DFT results

## MgZn₂O₃ (112̄0) [P3m1, no. 156], 9.6 Å thick film
HSE06@PBE results
calculated lowest direct band-gap energy E_dir: 3.458 eV
observed: MgZn2O3 (alloy, P63mc): band gap = 3.99 eV (film, optical transmission)

## CdSe, (101̄0) slab, thickness ≈ 11 Å, Te substituted for the outermost Se
HSE03 results
calculated lowest direct band-gap energy E_dir: 1.442 eV

## In3P2As [P3m1], (11-20) surface, 4.2 Å film
HSE06@PBE results
calculated lowest direct band-gap energy E_dir: 2.391 eV

## In₂GaP₂As (010) [Imm2, no. 44], 6.1 Å thick film
GLLB-SC results
calculated lowest direct band-gap energy E_dir: 1.557 eV

## CdZnSe₂ [R3m, no. 160]
PBEsol+D3(BJ) results
calculated lowest direct band-gap energy E_dir: 0.848 eV
observed: CdZnSe2 (alloy, F-43m): band gap = 2.1 eV (experimental value quoted from Adachi's 2009 compilation)

## ZrO₂ (100) [P4₂/nmc, no. 137], 16.3 Å thick film
DFT-PBE results
calculated lowest direct band-gap energy E_dir: 3.449 eV
observed: ZrO2 (tetragonal, P42/nmc): smallest direct gap = 5.87 eV (film, nanostructure, 5 nm layers in Al2O3 nanolaminate, Al2O3 absorption subtracted, optical transmission and reflection)

## WS2 [P63/mmc], sheet, 2 layers
rev-vdW-DF2 results
calculated lowest direct band-gap energy E_dir: 1.880 eV
observed: bulk WS2 (P63/mmc): smallest direct gap = 2.0 eV (300 K, A exciton transition energy, exciton binding not added)

## TlSbTe₂ [R3̄m, no. 166]
DFT-HSE06 results
calculated lowest direct band-gap energy E_dir: 0.397 eV

## GeSiN₂O (100) [P2₁, no. 4], 14.4 Å thick film
PBE0@PBE results
calculated lowest direct band-gap energy E_dir: 5.297 eV

## ZrSn₂S₆ [C2/m, no. 12]
PBE+D3(BJ) results
calculated lowest direct band-gap energy E_dir: 0.813 eV

## SnPtSe4 [C2/m], sheet, 1 layer
r²SCAN+D3(BJ)-ATM results
calculated lowest direct band-gap energy E_dir: 1.520 eV

## TlInS₂-II (112̄0) [R3̄m, no. 166], 3.8 Å thick film
HSE06@PBE results
calculated lowest direct band-gap energy E_dir: 2.541 eV
observed: bulk TlInS2 (layered, C2/c): smallest direct gap = 2.58 eV (10 K, absorption and reflection spectroscopy)

## cubic SrF₂ (111) [Fm3̄m, no. 225], 16.6 Å thick film
DFT (LDA) results
calculated lowest direct band-gap energy E_dir: 6.433 eV

## Al₅PAs₄ (112̄0) [R3m, no. 160], 4.0 Å thick film
DFT-PBEsol results
calculated lowest direct band-gap energy E_dir: 2.107 eV

## Bi₂Te₃ [R3̄m, no. 166], isolated sheet, 1L nanosheet
HSE06+D3(BJ) results
calculated lowest direct band-gap energy E_dir: 1.803 eV
observed: bulk Bi2Te3 (R-3m): smallest direct gap = 0.18 eV

## scheelite ZrGeO₄ (001), 5.3 Å thick film
DFT-PBEsol results
calculated lowest direct band-gap energy E_dir: 3.873 eV